First-principles data

## Pt₄TeS₃Se₄ (space group P3m1, #156)
SCAN results
calculated band gap E_g: 0.00 eV

## H2CdO2, sheet, -1% biaxial strain in its plane
HSE06@PBE results
calculated band gap E_g: 3.85 eV

## Ga4TeSeS2 (space group P3m1)
DFT-LDA results
calculated band gap E_g: 0.28 eV

## B₆N₅P (space group P6̄m2, #187)
HSE06@PBE results
calculated band gap E_g: 0.58 eV

## Pt4NiAl5 (space group P3m1), on the lattice of Pt4NiSi5
DFT (PBE) results
calculated band gap E_g: 0.00 eV

## MgZnTe2 (space group P-4m2), +0.8% biaxial strain in the (110) plane
HSE06@PBE results
calculated band gap E_g: 2.19 eV

## Ba4AlSn3 (space group Pmm2), +1.2% biaxial strain in the (001) plane
RPBE results
calculated band gap E_g: 0.00 eV

## PtSi₂C₂Sn (space group P3m1, #156)
DFT (PBEsol) results
calculated band gap E_g: 0.00 eV

## WTi (space group Cmmm, #65), +3% [010] uniaxial strain, lateral dimensions fixed
DFT (PBEsol) results
calculated band gap E_g: 0.00 eV

## SbSBr (space group Pnma), +2.25% biaxial strain in the (001) plane, other dimensions held
HSE06@PBE results
calculated band gap E_g: 2.28 eV
experiment: unstrained SbSBr (Pnma): band gap 2.22 eV

## ZrGe₂SiO₈ (space group Cmmm, #65), -0.8% equibiaxial strain in (001)
DFT (PBEsol) results
calculated band gap E_g: 2.16 eV

## NaKO (space group F4̄3m, #216), at a pressure of 15 GPa
HSE06@PBE results
calculated band gap E_g: 4.06 eV

## YScGaN3 (space group P3m1), +0.75% biaxial strain in the (0001) plane
DFT (PBE) results
calculated band gap E_g: 0.86 eV

## LaSb₅O₁₂ (space group R3̄m, #166), -2.4% equibiaxial strain in (0001)
revPBE results
calculated band gap E_g: 2.59 eV

## beta-Ge3N4 (space group P63/m), +1.2% uniaxial strain along [1-100]
DFT (PBEsol) results
calculated band gap E_g: 2.06 eV

## Al₂GaIn₃N₆ (space group Cm, #8), ε_biax = +2.4% in the (001) plane, all other strains zero
HSE06@PBE results
calculated band gap E_g: 1.78 eV

## CsRbF2 (space group P4/mmm)
GW (G0W0@PBE) results
calculated band gap E_g: 8.10 eV

## Ti₈Li₃O₁₆ (space group P4̄m2, #115), -1.5% strain applied along the [001] axis
DFT (PBEsol) results
calculated band gap E_g: 0.00 eV

## Mg₄Se₃S (space group Pm3̄m, #221), shear strain of +3.6% between the [001] and [110] directions
DFT (PBE) results
calculated band gap E_g: 1.70 eV

## Ga3PAs2 (space group P63mc), +0.8% biaxial strain in the (10-10) plane
DFT (PBEsol) results
calculated band gap E_g: 0.62 eV

## PdCoFe₂ (space group P4/mmm, #123), using the Fe₂CoNi cell parameters
DFT (PBEsol) results
calculated band gap E_g: 0.00 eV

## SnGeSi (space group Imm2, #44), +1.6% equibiaxial strain in (100)
SCAN results
calculated band gap E_g: 0.00 eV

## Ge₃SeTe₂ (space group C2/m, #12), at a pressure of 2 GPa
r2SCAN meta-GGA results
remark: doubtful: the gap is so narrow that the bands may be crossed or inverted
calculated band gap E_g: 0.09 eV

## Na₂Se (space group P6₃/mmc, #194), using the Na₂S cell parameters
HSE06 hybrid DFT results
calculated band gap E_g: 2.44 eV

## CoFe₃Li₄Se₈ (space group R3̄m, #166)
DFT (PBEsol) results
calculated band gap E_g: 0.00 eV

## SnCu₂Co (space group P4mm, #99)
WC results
calculated band gap E_g: 0.00 eV

## ZnSn2O3, sheet
DFT-LDA results
calculated band gap E_g: 1.91 eV

## Ga₂YLaO₆ (space group P4/mmm, #123)
GW (G0W0@PBEsol) results
calculated band gap E_g: 4.44 eV

## Hg₂PCl (space group P3m1, #156)
r²SCAN+D3(BJ) results
calculated band gap E_g: 0.00 eV

## hcp Cd (space group P63/mmc), at 3 GPa
r2SCAN meta-GGA results
calculated band gap E_g: 0.00 eV
experiment: Cd (P63/mmc) at ambient pressure: band gap 0 eV (a metal, no gap)

## NiCuCoRh (space group C2, #5)
r2SCAN meta-GGA results
calculated band gap E_g: 0.00 eV

## ZnMgO₂ (space group R3̄m, #166), +0.75% equibiaxial strain in (0001)
DFT (PBEsol) results
calculated band gap E_g: 2.23 eV
experiment: Mg0.5Zn0.5O (alloy): band gap 4.5 eV (film, metastable solid solution)